{"formula": "Cu2ZnSnSe4", "sg": "I-42m", "case": "+1% biaxial strain in the (100) plane", "xc": "DFT-r2SCAN", "mean atomic volume [Å3/atom]": 23.3, "experiment": "unstrained Cu2ZnSnSe4 (I-42m): volume = 22.93 Å³/atom (diffraction)"}
{"formula": "Hg4Se3S", "sg": "P-43m", "xc": "Stillinger-Weber (force field)", "mean atomic volume [Å3/atom]": 27.4}
{"formula": "PtAu", "sg": "Pm", "xc": "DFT-PBEsol", "mean atomic volume [Å3/atom]": 15.9}
{"formula": "CoNi4Si10", "sg": "R-3m", "case": "(0001) biaxial strain, ε = -1.2%", "xc": "PET-OMat-S (machine-learned potential)", "mean atomic volume [Å3/atom]": 13.0}
{"formula": "scandium aluminate", "sg": "R32", "case": "[0001] axis strained uniaxially by +0.5%", "xc": "DFT-PBEsol", "mean atomic volume [Å3/atom]": 10.1, "experiment": "unstrained ScAlO3 (Pnma): volume = 9.30 Å³/atom (diffraction)"}
{"formula": "Sr2PtSO6", "sg": "I4/m", "xc": "DFT-PBE", "mean atomic volume [Å3/atom]": 12.3}
{"formula": "W4Se7Te", "sg": "P3m1", "case": "-3.6% biaxial strain in the (0001) plane", "xc": "PET-MAD-S 1.6+D3(BJ) (machine-learned potential)", "mean atomic volume [Å3/atom]": 20.1}
{"formula": "ordered Mg0.5Zn0.5O", "sg": "P-4m2", "case": "(001) biaxial strain, ε = +2.4%", "xc": "optB88-vdW", "mean atomic volume [Å3/atom]": 12.4}